[DFT (PBEsol)] YLuTa2O8 (space group P2) (remark: doubtful: it includes the strain energy of another functional's geometry): heat of formation = -3.3 eV atom⁻¹
[PET-OMAD-S (machine-learned potential)] BaSrGa3Al (space group P3m1): heat of formation = -0.4 eV atom⁻¹
[SevenNet-l3i5+D3(BJ) (machine-learned potential)] Bi1 Cl1 In1 P1 (space group R3m), 2D form, 1-layer: heat of formation = -0.3 eV atom⁻¹
[PET-OMAD-S (machine-learned potential)] Bi1 Na1 Te2 (space group R3m): heat of formation = -0.3 eV atom⁻¹
[DFT (r2SCAN)] ScAlO₃ (scandium aluminate) (space group R3̄c): heat of formation = -3.5 eV atom⁻¹
[DFT (PBE)] NaLiAg2In4S8 (space group C2) (remark: doubtful: it includes the strain energy of another functional's geometry): heat of formation = -0.7 eV atom⁻¹
[DFT (r2SCAN)] C4 Cr2 Nb5 Ti1 (space group Pm) (remark: doubtful: it includes the strain energy of another functional's geometry): heat of formation = -0.4 eV atom⁻¹
[PET-OMat-S+D3(BJ) (machine-learned potential)] ordered Sb₂Se₁.₅S₀.₅Te (space group Pm): heat of formation = -0.2 eV atom⁻¹
[PBE+D3(BJ)] Hf1 Se4 Ta1 (space group P2/m), 2D form, 1-layer: heat of formation = -0.9 eV atom⁻¹
[DFT (r2SCAN)] Ge2Sb2Te5 (space group Cm): heat of formation = 0.0 eV atom⁻¹; vs measured: Ge2Sb2Te5 (layered tetradymite-like, P-3m1): formation enthalpy -96.16 kJ/mol, or -0.1107 eV/atom (298 K, silver-saturated, extrapolated from 455-505 K, EMF of galvanic cells)
[revPBE] Al4 Ga4 N5 P3 (space group Pm) (remark: doubtful: it includes the strain energy of another functional's geometry): heat of formation = -0.5 eV atom⁻¹
[MACE-MPA-0 (machine-learned potential)] ordered AlP₀.₈As₀.₂ (space group I4̄): heat of formation = -0.6 eV atom⁻¹
[DFT (PBEsol)] Al5 As6 Ga1 (space group Pmm2) (remark: doubtful: it includes the strain energy of another functional's geometry): heat of formation = -0.4 eV atom⁻¹
[optB88-vdW] Ca₂CuO₃ (dicalcium cuprate) (space group Immm): heat of formation = -2.5 eV atom⁻¹
[DFT (PBEsol)] Pb1 Se1 Sn1 Te1 (space group R3m): heat of formation = -0.4 eV atom⁻¹
[PBE+D3(BJ)] As2 I2 Mo1 Ta1 (space group Cm): heat of formation = -0.2 eV atom⁻¹
[DFT (PBE)] Ga1 In1 O3 (space group R32) (remark: doubtful: it includes the strain energy of another functional's geometry): heat of formation = -1.6 eV atom⁻¹
[PET-OMAD-S+D3(BJ) (machine-learned potential)] ordered Hf₀.₅Zr₀.₅Br₃.₅Cl₀.₅ (space group P1): heat of formation = -1.7 eV atom⁻¹
[DFT (PBE)] CaHfNP (space group R3m): heat of formation = -1.3 eV atom⁻¹
[DFT (r2SCAN)] K1 Pb2 (space group Fd3̄m) (remark: doubtful: the k-mesh, or the interpolation on it, may be too coarse): heat of formation = -0.3 eV atom⁻¹
[DFT (LDA)] Br6 Cd1 Ni2 (space group C2/m) (remark: doubtful: it includes the strain energy of another functional's geometry): heat of formation = -0.8 eV atom⁻¹
[DFT (PBEsol)] ordered Zn₀.₂₅Cd₀.₇₅Te (space group P4̄3m): heat of formation = -0.4 eV atom⁻¹
[SevenNet-l3i5 (machine-learned potential)] Pt1 Si2 Ti1 (space group Pmn2₁): heat of formation = -0.6 eV atom⁻¹
[PET-MAD-S 1.6 (machine-learned potential)] ordered YSc₀.₅In₁.₅AlN₄ (space group Pm): heat of formation = -1.0 eV atom⁻¹
[DFT (PBEsol)] Mg3 O8 P2 (space group R3̄m): heat of formation = -2.6 eV atom⁻¹; vs measured: Mg3 O8 P2 (P21/c): formation enthalpy -3790 kJ/mol
[PET-MAD-S 1.6+D3(BJ) (machine-learned potential)] C2 Hf1 Si1 (space group P3m1): heat of formation = -0.2 eV atom⁻¹
[SevenNet-l3i5+D3(BJ) (machine-learned potential)] Ta₂O₅ (tantalum pentoxide) (space group Cmmm): heat of formation = -2.8 eV atom⁻¹; vs measured: Ta2O5 (β, orthorhombic): formation enthalpy -3.0313 eV/atom
[DFT (PBEsol)] Ag2 Ni3 Sn2 (space group Cm): heat of formation = 0.0 eV atom⁻¹
[DFT (LDA)] NiCuAl (space group I4mm) (remark: doubtful: it includes the strain energy of another functional's geometry): heat of formation = -0.4 eV atom⁻¹
[DFT (PBEsol)] Cu3Au-type MnNi₃ (remark: doubtful: it includes the strain energy of another functional's geometry): heat of formation = -0.1 eV atom⁻¹
[DFT (PBEsol)] pyrite-type nickel disulfide (space group Pa3̄): heat of formation = -0.4 eV atom⁻¹; vs measured: formation enthalpy -124.9 kJ/mol (298 K)
[SevenNet-l3i5 (machine-learned potential)] Br1 Cs2 I5 Pb1 Sn1 (space group Pmmm): heat of formation = -1.1 eV atom⁻¹